First-principles data

When h-BN (P63/mmc) (uniaxially strained by -1.5% along [1-100]) is calculated with GFN1-xTB (tight binding) (remark: without LO-TO splitting), the highest zone-center phonon frequency is 1298 cm⁻¹. Measurements on unstrained BN (hexagonal, AA' stacking, P63/mmc) find a highest zone-centre phonon of 1367 cm⁻¹ (infrared spectroscopy).

When ordered Al0.5In0.5SiS3 (Cm) (uniaxially strained by +1.2% along [100]) is calculated with rVV10 (remark: without LO-TO splitting), the highest zone-center phonon frequency is 553 cm⁻¹.

We ran PBEsol on magnesium potassium indium sulfide (Mg2KInS4) (I-42m) (in the Mg2AgInS4 lattice) (remark: without LO-TO splitting) and found that its highest zone-center phonon frequency is 403 cm⁻¹.

We ran r2SCAN on Na2GeN2 (I4/mmm) (under biaxial strain of -0.75% in the (100) plane) (remark: without LO-TO splitting) and found that its highest zone-center phonon frequency is 987 cm⁻¹.

When antiperovskite Sr3SnO (Pm-3m) (under uniaxial strain of +1.6% in the [001] direction, other dimensions fixed) is calculated with AM05 (remark: without LO-TO splitting), the highest zone-center phonon frequency is 242 cm⁻¹.

We ran rigid-ion Morse (force field) on calcium zinc oxide (Ca4ZnO5) (I4) (remark: without LO-TO splitting) and found that its highest zone-center phonon frequency is 563 cm⁻¹.

When HfV2PtS8 (C2/m) is calculated with SevenNet-0 (machine-learned potential) (remark: without LO-TO splitting), the highest zone-center phonon frequency is 319 cm⁻¹.

When CoPt2Pd (P4/mmm) is calculated with EAM (force field) (remark: without LO-TO splitting), the highest zone-center phonon frequency is 242 cm⁻¹.

We ran PBEsol on tantalum rhodium boride (TaRh2B4) (Immm) (uniaxially strained by -0.75% along [001]) (remark: without LO-TO splitting) and found that its highest zone-center phonon frequency is 769 cm⁻¹.

When Li2AlGaSe4 (I-4) is calculated with PBEsol (remark: without LO-TO splitting), the highest zone-center phonon frequency is 356 cm⁻¹.

We ran r2SCAN on thallium scandium cadmium fluoride (TlScCdF6) (P312) (in the CsScCdF6 lattice) (remark: without LO-TO splitting) and found that its highest zone-center phonon frequency is 466 cm⁻¹.

We ran MACE-MPA-0 (machine-learned potential) on YHfIr2Al intermetallic (I-4m2) (in the YTiIr2Al lattice) (remark: without LO-TO splitting) and found that its highest zone-center phonon frequency is 348 cm⁻¹.